## hexagonal AuY4C2S (space group P-6m2)
r2SCAN results
cell volume per atom: 20 Å^3/atom

## hexagonal YbRbCl3 (space group P63/mmc)
r2SCAN+rVV10 results
cell volume per atom: 30 Å^3/atom

## Pd2VO6 (space group P42/mnm)
r2SCAN results
cell volume per atom: 10 Å^3/atom

## tetragonal AlMn2V3 (space group P4mm)
r2SCAN results
cell volume per atom: 14 Å^3/atom

## orthorhombic NpCuLiSe3 (space group Cmcm)
r2SCAN results
cell volume per atom: 23 Å^3/atom

## cubic PtRhY2 (space group Fm-3m)
r2SCAN results
cell volume per atom: 21 Å^3/atom

## K2PdHgH6 (space group Fm-3m)
r2SCAN results
cell volume per atom: 14 Å^3/atom

## tetragonal Ga2Zr2La (space group I4/mmm)
r2SCAN results
cell volume per atom: 24 Å^3/atom

## monoclinic UNd2K2S6 (space group C2/m)
r2SCAN+rVV10 results
cell volume per atom: 29 Å^3/atom

## monoclinic Fe4Mn2BaO11 (space group Cc)
r2SCAN+U results
cell volume per atom: 11 Å^3/atom

## LaIr5 (space group P6/mmm)
r2SCAN results
cell volume per atom: 18 Å^3/atom
experimental value: volume 17.68 Å³/atom (diffraction)

## monoclinic Co3AsO8 (space group C2/m)
r2SCAN+U results
cell volume per atom: 10 Å^3/atom

## monoclinic Ta6YC3S6 (space group C2/m)
r2SCAN results
cell volume per atom: 17 Å^3/atom

## monoclinic AlFe2MnC (space group C2/m)
r2SCAN results
cell volume per atom: 12 Å^3/atom

## Ca3Pd2Zn9 (space group Immm)
r2SCAN results
cell volume per atom: 18 Å^3/atom

## orthorhombic Sc3CaS4 (space group Cmmm)
r2SCAN results
cell volume per atom: 19 Å^3/atom